[HSE06] Pt2NiSi3 (R3m, rhombohedral), (11-20)-plane biaxial strain: -3%: calculated band gap = 0.00 eV
[HSE06+D3(BJ)] Hf3PtTe8 (P-3m1, trigonal): calculated band gap = 0.00 eV
[HSE06] BaSn2Te3 (P-3m1, trigonal), ordered P3m1 structure with 33% unlike-atom pairs: calculated band gap = 0.97 eV
[PBEsol+D3] Ga4Al3SbAs6 (R3m, rhombohedral), +0.75% [11-20]/[0001] shear strain: calculated band gap = 0.00 eV
[HSE06] MgAg2GeTe4 (I-42m, tetragonal): calculated band gap = 0.82 eV
[HSE06] Pb2Y2ZnW2O12 (R-3), +1% biaxial strain in the (0001) plane: calculated band gap = 3.72 eV
[PBEsol] AgGaSnSe4 (Imma, orthorhombic): calculated band gap = 0.00 eV; vs lab value: AgGaSnSe4 (tetragonal): band gap = 1.7 eV
[HSE06] YAuSi (P63/mmc), on the lattice of YCuSi: calculated band gap = 0.00 eV
[r2SCAN+SOC] CeIrAl4Ga2 (P4/mmm), +2.25% shear strain between [110] and [001]: calculated band gap = 0.00 eV
[r²SCAN] ScZr4TiPb4 (P4/m, tetragonal): calculated band gap = 0.00 eV
[PBEsol] Sb2S2Se (I41md, tetragonal): calculated band gap = 1.52 eV; vs lab value: Sb2S2Se (alloy, Pnma): band gap = 1.42 eV (film, optical transmission)
[GW (G0W0@r2SCAN)] Rb4HfSe4 (I-42m, tetragonal), lattice parameters set to Rb4HfS4 values: calculated band gap = 4.04 eV
[r2SCANh] MgAgAlSe3 (Cm, monoclinic): calculated band gap = 1.92 eV
[HSE06] GdTe2 (P4/nmm, tetragonal), +1% [001] uniaxial strain: calculated band gap = 0.00 eV
[r²SCAN] CuAu-ordered CuInS2 (P-4m2): calculated band gap = 0.35 eV; vs lab value: CuInS2 (chalcopyrite, I-42d): band gap = 1.53 eV
[HSE06] BiTeS (C2/m, monoclinic), (001)-plane biaxial strain: +2%: calculated band gap = 0.00 eV